Formula; Space group; Case; Method; Remark; Result; measured
LiMnVO5; Pmn21; -; DFT-r2SCAN; -; largest on-site spin moment 2.740 μB; -
rhombohedral bismuth ferrite; R3c, #161; at 10 GPa; DFT-PBE; -; largest on-site spin moment 3.599 μB; BiFeO3 (rhombohedrally distorted perovskite, R3c) at ambient pressure: ordered moment = 4.11 μB (single crystal, for Fe)
Cd4Fe6O13; Fmm2; -; PBE+U; -; largest on-site spin moment 4.210 μB; -
Mg2FeV2O8; Cmce; -; PBE+U; -; largest on-site spin moment 3.720 μB; -
triclinic CrBr₂ (chromium(II) bromide); P1̄, #2; -; rev-vdW-DF2; -; largest on-site spin moment 3.607 μB; -
ScCrO3; R3c; spins alternating (0001) planes; DFT-PBE; -; "largest on-site spin moment 2.637 μB; ΔE vs. ferromagnetic start -11.94 meV per Cr atom"; ScCrO3 (Pnma): ordered moment = 2.7 μB (for Cr, 1.5 K, neutron powder diffraction)
monoclinic SnNiLa₂O₆; P2₁/c, #14; +1.5% biaxial strain in the (001) plane, other dimensions held; DFT-r2SCAN; -; largest on-site spin moment 1.664 μB; -
cubic TiNiF₆; Fm3̄m, #225; -; B3LYP; -; largest on-site spin moment 1.802 μB; -
NbMo2ReS8; P3m1; -3% biaxial strain in the (0001) plane; DFT (LDA); doubtful; largest on-site spin moment 0.000 μB; -
trigonal V₂AlInO₈; P3̄m1, #164; -; DFT-r2SCAN; -; largest on-site spin moment 0.000 μB; -
Bi2RuAlO6; Fm-3m; at 8 GPa; DFT-PBEsol; doubtful; largest on-site spin moment 0.372 μB; -
monoclinic CoFeSi₂; P2₁, #4; -; DFT-PBEsol; -; largest on-site spin moment 0.667 μB; -
orthorhombic Mn₃CaSr₂O₆; Fmmm, #69; -; PBE+U; -; largest on-site spin moment 4.410 μB; -
monoclinic CoIn₃Li₄O₈; C2/m, #12; -; PBE+U; -; largest on-site spin moment 0.000 μB; -
orthorhombic CrCoBeO₄; Pnma, #62; -; DFT-r2SCAN; -; largest on-site spin moment 2.900 μB; -
cubic TaPb₂FeO₆; Fm3̄m, #225; +2% biaxial strain in the (111) plane; WC; doubtful; largest on-site spin moment 3.994 μB; unstrained TaPb2FeO6 (alloy, R3m): ordered moment = 3.08 μB (for Fe, 10 K, neutron powder diffraction)
V2Sb2Fe2O9; P21/c; -; DFT-r2SCAN; -; largest on-site spin moment 4.070 μB; -
monoclinic HFeO₂; C2/c, #15; -; DFT-r2SCAN; -; largest on-site spin moment 3.992 μB; HFeO2 (α (goethite), Pnma): ordered moment = 4 μB (for Fe)
rhombohedral TiHfFe₂O₆; R3, #146; -; PBE+U; -; largest on-site spin moment 3.681 μB; -
cubic Ni₈Mn₈Zr₆Ge₇; Fm3̄m, #225; -; DFT-PBE; -; largest on-site spin moment 0.720 μB; -
orthorhombic AlMnTl₂O₄; Imma, #74; -; PBE+U; -; largest on-site spin moment 4.580 μB; -
hexagonal Ga₃Ti₂Hf₃; P6₃/mcm, #193; +1.6% biaxial strain in the (0001) plane; DFT-r2SCAN; -; largest on-site spin moment 0.561 μB; -
rhombohedral Mn₁₀Ba₃O₁₇; R3̄m, #166; -; PBE+U; -; largest on-site spin moment 4.420 μB; -
MnCl2; -; sheet; HSE03; not the ground state; largest on-site spin moment 4.552 μB; -
rhombohedral OsTaLi₂O₆; R3, #146; -; DFT-PBEsol; doubtful; largest on-site spin moment 1.380 μB; -
CsScMnF6; Imma; -; DFT-r2SCAN; -; largest on-site spin moment 4.620 μB; -
HfTi2VS8; Pmmm; +2% biaxial strain in the (100) plane; DFT-PBE; -; "largest on-site spin moment 0.896 μB; strain energy Es 5.400 meV per atom; average in-plane stress (σxx + σyy)/2 (tensile > 0) 2.354 GPa"; -
MnSe; P63/mmc; +0.5% uniaxial strain along [0001]; DFT-r2SCAN; -; "largest on-site spin moment 4.221 μB; strain energy Es 0.068 meV per atom; uniaxial stress (+ tensile, − compressive) 0.571 GPa"; -
orthorhombic CrInO₃; Pna2₁, #33; spins alternating (010) planes; DFT-PBE; -; "largest on-site spin moment 2.331 μB; ΔE vs. ferromagnetic start -21.29 meV per Cr atom"; CrInO3 (Pnma): ordered moment = 2.5 μB (for Cr, at 1.5 K, by neutron diffraction, on a polycrystal)
triclinic CoAgKO₂; P1̄, #2; -; PBE+U; -; largest on-site spin moment 2.880 μB; -
triclinic PbCuF₆; P1̄, #2; -; DFT-PBEsol; -; largest on-site spin moment 0.764 μB; -
orthorhombic Ni₂Co₂V₃C₇; Cmcm, #63; -; DFT-PBE; -; largest on-site spin moment 0.000 μB; -